Formula & Space group & System & Method & Volume per atom [Å³ per atom] & experimental value \\
\hline
Ni$_2$NH & P-4m2 & - & PET-OMAD-S (machine-learned potential) & 8.0 & - \\
RuCo$_2$NiSi$_8$ & Cmmm & at a pressure of 10 GPa & r2SCAN & 12.7 & - \\
germanium & P6$_3$/mmc & - & PBE & 19.4 & Ge (Fd-3m): volume 22.63 Å³/atom (diffraction) \\
Si$_2$CGe & Pm & biaxial ε$_∥$ = -0.75%, (001) plane & PBEsol & 14.7 & - \\